{"formula": "NbCu2Al", "sg": "Fm-3m", "xc": "PET-OMat-S (machine-learned potential)", "shear modulus (Hill average) [GPa]": 34.45, "Young's modulus (Hill average) [GPa]": 95.90, "elastic constant C11 [GPa]": 163.1, "elastic constant C12 [GPa]": 139.8, "elastic constant C44 [GPa]": 68.28, "Poisson's ratio (Hill average)": 0.392}
{"formula": "Fe2PdPtTe8", "sg": "C2/m, No. 12", "case": "biaxially strained by +2% in the (001) plane", "xc": "PET-OMat-S (machine-learned potential)", "volume [Å³ per atom]": 25.1}
{"formula": "AuGd3In3Pt2", "sg": "P-62m, No. 189", "xc": "GGA-PBEsol", "formation energy [eV per atom]": -0.93}
{"formula": "GaPd5Zr", "sg": "P4/mmm, No. 123", "case": "uniaxial [001] strain of +2%", "xc": "PET-OMat-S (machine-learned potential)", "volume [Å³ per atom]": 16.6}
{"formula": "ordered MnRu2Si0.5Ge0.5", "sg": "P4/mmm, No. 123", "xc": "optB88-vdW", "magnetic moment [μB per atom]": 0.75}
{"formula": "Ga3Ir4Zn", "sg": "R-3m, No. 166", "xc": "r²SCAN", "density of states within about 0.2 eV of the Fermi level [states/eV per atom]": 0.147}
{"formula": "KMnBiCl6", "sg": "P312", "case": "spins alternating (10-11) planes", "xc": "GGA-PBEsol", "magnetic moment [μB per atom]": 0.00}
{"formula": "BiF6NS2", "sg": "Cmmm, No. 65", "case": "shear strain of +1.5% between the [100] and [010] directions", "xc": "rev-vdW-DF2", "electron effective mass [electron masses]": 1.75}
{"formula": "Ti4GeN2", "sg": "Cmcm", "case": "-1.5% uniaxial strain along [100]", "xc": "GGA-PBEsol", "density of states within about 0.4 eV of the Fermi level [states/eV per atom]": 0.504}
{"formula": "xenon (Xe)", "sg": "Fm-3m, No. 225", "case": "at 4.5 gigapascals", "xc": "optB86b-vdW", "volume [Å³ per atom]": 40.4}
{"formula": "alpha-silver antimony sulfide", "sg": "C2/c, No. 15", "case": "relaxed from the Cc phase", "measured": "band gap 1.7 eV (miargyrite)", "xc": "PBE0", "theoretical band gap [eV]": 2.81}
{"formula": "BaAuP", "sg": "I-4m2", "case": "on the lattice of SrAuP", "xc": "PET-OMat-S (machine-learned potential)", "shear modulus (Hill average) [GPa]": 36.68, "Young's modulus (Hill average) [GPa]": 96.51, "elastic constant C11 [GPa]": 127.0, "elastic constant C12 [GPa]": 75.41, "elastic constant C13 [GPa]": 55.11, "elastic constant C33 [GPa]": 160.7}
{"formula": "Au4Ca2GaGe3", "sg": "P-4m2, No. 115", "xc": "r²SCAN", "lattice constant a [Å]": 4.321, "lattice constant c [Å]": 10.90, "density [g/cm³]": 9.425, "mean distance to the nearest neighbour [Å]": 2.698, "shortest distance from Au to its first shell of neighbours [Å]": 2.489, "longest distance from Au to its first shell of neighbours [Å]": 2.623}
{"formula": "chromium(II) selenide (CrSe)", "sg": "I-4m2, No. 119", "measured": "CrSe (P63/mmc): ordered moment 2.9 μB (powder, for Cr, in the basal plane, neutron diffraction)", "xc": "LDA", "density of states within about 0.4 eV of the Fermi level [states/eV per atom]": 0.597, "largest spin moment on one atom [μB]": 3.007, "magnetocrystalline anisotropy (positive for an easy axis) [meV/atom]": 0.242, "magnetocrystalline anisotropy per volume (positive for an easy axis) [MJ/m³]": 2.001, "orbital moment of the most magnetic element [μB]": -0.011}
{"formula": "Ag2S4SbSc", "sg": "P2/m, No. 10", "xc": "HSE", "formation energy [eV per atom]": -0.76}
{"formula": "VSn2S6", "sg": "R-3", "xc": "HSE06+D3(BJ)", "remark": "doubtful: a missing or small moment may come from starting with too little spin, or none", "formation energy [eV per atom]": -0.64}
{"formula": "La2CuN3", "sg": "Immm", "case": "-1.2% biaxial strain in the (100) plane", "xc": "HSE", "remark": "doubtful", "spin polarisation near the Fermi level [%]": -57.61}
{"formula": "Ir2Nb", "sg": "P6/mmm, No. 191", "xc": "BLYP", "remark": "without LO-TO splitting", "highest zone-center phonon [cm⁻¹]": 179}
{"formula": "As2MoNi9", "sg": "P4/mmm, No. 123", "case": "biaxially strained by +3.6% in the (110) plane", "xc": "r²SCAN+rVV10", "density of states within about 0.4 eV of the Fermi level [states/eV per atom]": 1.011}
{"formula": "Y2Ni4AlSi3", "sg": "P-4m2", "case": "+1.6% biaxial strain in the (001) plane", "xc": "PBEsol+DMFT", "largest lasting moment of a d shell in the paramagnet [μB]": 0.077, "largest instantaneous moment of a d shell [μB]": 1.006, "mass enhancement of the quasiparticles": 1.142}
{"formula": "Ca2Au2STeF2", "sg": "P4mm", "xc": "r²SCAN+rVV10", "volume [Å³ per atom]": 18.6}
{"formula": "Ge2PbSeTe2", "sg": "Immm, No. 71", "xc": "TPSSh", "theoretical smallest direct gap [eV]": 0.807}
{"formula": "Ag2LiS3SeV", "sg": "Cm, No. 8", "xc": "r²SCAN0", "theoretical band gap [eV]": 2.43}
{"formula": "AsGa4N2Sb", "sg": "P-4m2, No. 115", "xc": "HSE", "density of states within about 0.2 eV of the Fermi level [states/eV per atom]": 0.133}